Simulation summary

* LiAu2 (R-3m), spin-orbit: if heavy: the bands' velocities (r2SCAN, with PBEsol's spin-orbit correction) Drude plasma frequency calculated with r2SCAN 7.75 eV
* FeGa2N3 (Cmc21): r2SCAN density 5.77 g/cm3, decomposition energy (negative if stable) 40 meV atom⁻¹, E_coh 4.56 eV per atom
* SnGeTe2 (P21/m): r2SCAN volume per atom 30 Å^3/atom
* trilithium phosphide (Fm-3m): r2SCAN volume per atom 13 Å^3/atom [observed: Li3P (P63/mmc): volume = 14.63 Å³/atom (167 K, diffraction)]
* 3C-SiC (F-43m): G0W0 with the Wannier-Mott model (from r2SCAN) (remark: with the binding by the Wannier-Mott model) lowest G₀W₀-BSE excitation energy at Q = 0 5.95 eV
* HgCd2SeS2 (Cmc21): HSE06 calculated E_gap 1.4 eV
* GdCo2 (Fd-3m): r2SCAN formation energy per atom -0.1 eV per atom
* lithium niobite (P63/mmc): GLLB-SC band gap calculated with the GLLB-SC functional 2.38 eV